Compound; Space group; Functional; Debye characteristic temperature from elastic data [K]; observed
Ge13C; I-4m2; GGA-PBEsol; 354.0; -
manganese aluminum silicide (Mn2AlSi); I4mm; HSE06 hybrid DFT; 670.2; -
Hg2Pb2AsP2Sb; C2; GGA-PBEsol; 161.8; -
Cs3AuCl2; I4/mmm; GGA-PBEsol; 111.4; -
magnesium tin mercury sulfide (MgSn2HgS4); P2/m; GGA-PBEsol; 224.2; -
Be2SnSiAs4; I-4; GGA-PBEsol; 387.7; -
CsNaSeF6; P312; GGA-PBEsol; 189.8; -
NbTiMo4; Cmmm; GGA-PBEsol; 442.1; -
In2Ga2P3Sb; R3m; GGA-PBEsol; 300.3; -
yttrium scandium selenide (YScSe2); P4/mmm; HSE06 hybrid DFT; 300.4; -
Mg6HgS6Se; R3m; GGA-PBEsol; 274.5; -
LaHfRh2; P4/mmm; HISS; 205.5; -
magnesium zinc telluride (Mg2Zn5Te7); R3m; GGA-PBEsol; 204.6; -
KNaZn2Sb2; P-3m1; SOGGA; 234.7; -
LiBrF4; I-4; GGA-PBEsol; 161.9; -
HgZn3S2Se2; Pmm2; BEEF-vdW; 239.9; -
calcium lutetium sulfide (CaLuS2); P4/mmm; DFT-LDA; 390.5; -
W2GaC; R3m; GGA-PBEsol; 358.9; -
Cs2HSeI; P2_1/m; GGA-PBEsol; 97.65; -
PtCo3; Pm-3m; GGA-PBEsol; 427.8; -
lutetium copper selenide (LuCuSe2); C2/m; r2SCAN meta-GGA; 248.4; -
MoGeSi; I4mm; HISS; 678.2; -
lithium indium selenide (LiInSe2); P-4m2; GGA-PBEsol; 197.4; LiInSe2 (Pna21): Debye temperature = 265 K (calorimetric, adiabatic microcalorimetry from 2 K)
InAl3N3P; Pm; GGA-PBEsol; 570.4; -